DFT results

Crystal; Symmetry; Functional; Volume [Å³/atom]; observed
SrPoO3; Pnma; r²SCAN+rVV10; 15.6; -
Sr6Si2NH; R-3; r2SCAN meta-GGA; 27.1; -
cadmium sulphide (CdS); P3m1, No. 156; optB86b-vdW; 24.9; CdS (F-43m): volume 24.81 Å³/atom (diffraction)
MgAlCH; P6_3mc, No. 186; r2SCAN meta-GGA; 11.1; -
LiLuPd2; P4/mmm; r2SCAN meta-GGA; 16.7; -
ScPb; I4_1/amd, No. 141; r2SCAN meta-GGA; 24.2; -
NaAcO2; R-3m, No. 166; r2SCAN meta-GGA; 17.5; -
Th5Sb4; P63/mcm; r²SCAN+rVV10; 29.1; -
Ca2CuH6; Fm-3m, No. 225; r2SCAN meta-GGA; 9.6; -
LuCuTe2; P3m1, No. 156; r²SCAN+rVV10; 26.9; -
Bi2Ti3As2O12; R3, No. 146; r2SCAN meta-GGA; 12.8; -
Rb2C6H; R-3m, No. 166; DFT (PBE); 16.5; -
Li3VO4; I-42m; r2SCAN meta-GGA; 10.5; Li3VO4 (Pmn21): volume 10.65 Å³/atom (diffraction)
AuSnP; Cc, No. 9; r2SCAN meta-GGA; 23.2; -
rhombohedral lead scandium tantalate; -; r2SCAN meta-GGA; 13.6; -
NbS2ICl; P-1; vdW-DF-cx; 24.7; -
ordered In0.5Ga0.25Al0.25P; I-42m, No. 121; r2SCAN meta-GGA; 22.9; -
Pd2PtTl3; Cmmm, No. 65; r2SCAN meta-GGA; 21.7; -
Hf2CS MAX phase; -; r2SCAN meta-GGA; 14.8; -
MgAl3Ge; P4/nmm, No. 129; r2SCAN meta-GGA; 17.5; -
elpasolite Cs2KAlF6; Fm-3m; r²SCAN+rVV10; 17.0; -
cobalt antimony sulfide (CoSbS); P2_13, No. 198; r2SCAN meta-GGA; 16.5; CoSbS (Pmn21): volume 17.15 Å³/atom (diffraction)
BiIn2Se3I; R3m, No. 160; r²SCAN+rVV10; 31.6; -
Ca2AgTcO6; P2_1/c, No. 14; r2SCAN meta-GGA; 12.5; -